rev-vdW-DF2 gives a neutral v_Ga center (site 2 of 2) in AlGa2Sc3N6 (Cm) (36-atom supercell, elemental reference states) (remark: doubtful: it includes the strain energy of another functional's geometry) an E_f of 6.62 eV.
LDA gives a neutral Se vacancy in SbSeI (Pnma) (24-atom cell) a theoretical largest energy gap near the Fermi level of 1.232 eV and a theoretical energy gap between occupied and unoccupied states of 1.232 eV. Experimentally, undoped SbSeI (Pnma) has a band gap of 1.66 eV (indirect).
r²SCAN+rVV10 predicts that calcium titanium oxide (R-3) (remark: doubtful) has a m_h* (harmonic average over directions) of 2.033 mₑ.
r2SCAN gives a two-dimensional (2D) nanosheet of lead(II) selenide (Cmcm) (3 ML) an ionization energy of 4.59 eV.
PBEsol predicts that Li substituting for Mg (site 2 of 3) in Mg5Zn2O7 (R-3m) (20% Li) has a maximum atom-resolved spin moment of 0.328 Bohr magnetons.
r2SCAN gives an orthorhombic silver sulphate(010) slab (14.2-Å-thick slab) an EA of 4.66 eV.
BLYP+D3(BJ) gives a Ga_Ge center in ordered Ge0.5Si0.5O2 (I-4) (1 out of 5) (remark: doubtful: it includes the strain energy of another functional's geometry) a substitutional energy of 1.60 eV.
PBE predicts that ordered PbHf0.5Ti0.5O3 (I4mm) has a mass per unit volume of 8.936 g/cm^3, a mean nearest-neighbour distance of 2.068 Å, a length of lattice vector a of 5.709 Å, a unit-cell parameter c of 8.401 Å, an average distance from Ti to the nearest atom of 1.834 Å and an average distance from Hf to the nearest atom of 1.948 Å.
LDA predicts that a L12 GaFe3(111) slab (Pm-3m) (8.4-Å-thick slab) has a net magnetic moment μ of 1.46 Bohr magnetons per atom.
PBEsol gives AlFeMo (I4mm) a length of lattice vector a of 2.833 Å, a unit-cell parameter c of 9.614 Å, a mass per unit volume of 7.698 g/cm^3, a mean nearest-neighbour distance of 2.483 Å and a shortest interatomic distance of 2.466 Å.
PBE gives a ZnCu3(11-20) slab (R-3m) (3.8-Å-thick slab) (remark: doubtful: it includes the strain energy of another functional's geometry) an E_surf of 1.34 J/m².
r²SCAN+D3(BJ) predicts that a neutral O vacancy (4-fold site) in Sr2TiSnO6 (I4/m) (30-atom cell, from the pure elements) (remark: doubtful: it includes the strain energy of another functional's geometry) has an E_f of 4.36 eV.
PET-OMAD-S (machine-learned potential) predicts that the (11-20) surface of IrCu (R-3m) (6.7 Å film) has an E_surf of 2.63 J/m².
SCAN predicts that SnHfC2 (Cm) (remark: doubtful) has an electron effective mass of 2.11 mₑ.
LDA predicts that a copper(II) oxide(101) slab (P42/mmc) (7.5-Å-thick slab) has a mean nearest-neighbour distance of 1.836 Å, a film thickness (nucleus to nucleus) of 5.944 Å and a shortest interatomic distance of 1.799 Å.
PBE+D4 gives an ordered Li2S0.5Se0.5(11-20) slab (R-3m) (10.4-Å-thick slab) an ionization energy of 5.33 eV.
TPSS gives La3Y3TaNbO14 (P1) (remark: doubtful: it includes the strain energy of another functional's geometry) a formation energy per atom of -3.39 eV per atom.
SevenNet-0 (machine-learned potential) predicts that a hafnium oxysulfide(001) slab (P213) (8.5-Å-thick slab) has an E_surf of 1.23 J/m².
r²SCAN+SOC predicts that CsCl-type HgLi has a mean density of states in a window of roughly ±0.2 eV centred on E_F of 0.289 states/eV per atom and an average electron speed at the Fermi level of 12.14 10⁵ m/s.
HSE06 predicts that antimony oxybromide (P4/nmm) has a theoretical energy gap of 2.30 eV.
rigid-ion Morse (force field) gives ordered Mg0.5Zn0.5Ge2O5 (Amm2) a bulk elastic modulus of 186 GPa.
LDA predicts that ordered Cd0.5Zn0.5Se (R3m) has a length of lattice vector a of 4.088 Å and a unit-cell parameter c of 20.24 Å.
SevenNet-0 (machine-learned potential) predicts that a Fe_Ir center in A15 IrTi3 (Pm-3n) (1 out of 8) has a substitutional energy of 1.89 eV.
r2SCAN gives a neutral v_N center in WC-type niobium mononitride (supercell of 36 atoms) (remark: doubtful) a mean density of states in a window of roughly ±0.4 eV centred on E_F of 0.181 states/eV per atom.
r²SCAN+SOC gives a Rh2ThSi2(100) slab (I4/mmm) (4.1-Å-thick slab) a work function of 4.43 eV.
PW91 gives ordered Cd0.75Zn0.25Se (Pc) a theoretical energy gap of 0.64 eV.
PBEsol predicts that a Br_Se center in Sn3SeTe2 (P-3m1) (1 out of 4) has a substitutional energy of 0.32 eV.
PBE gives an As_Te center (site 2 of 5) in a sheet of ordered MoS0.75Te1.25 (20% As-doped) a mean density of states in a window of roughly ±0.4 eV centred on E_F of 0.441 states/eV per atom.
PBEsol predicts that Lu2AlScLa4O12 (Cm) (remark: doubtful: it includes the strain energy of another functional's geometry) has a formation energy per atom of -3.47 eV per atom.
PBE+D3(BJ) predicts that ReWSe4 (Cm) has a formation energy per atom of -0.34 eV per atom.
PBEsol gives a MgSr2B2O6(100) slab (C2/m) (4.0-Å-thick slab) an EA of 1.46 eV.
vdW-DF-cx gives a two-dimensional (2D) nanosheet of gamma-gallium(II) selenide (number of layers: 1) an ionization energy of 5.72 eV. Experiment gives GaSe (P-6m2) an ionisation energy of 5.4 eV (ultraviolet photoemission in ultrahigh vacuum).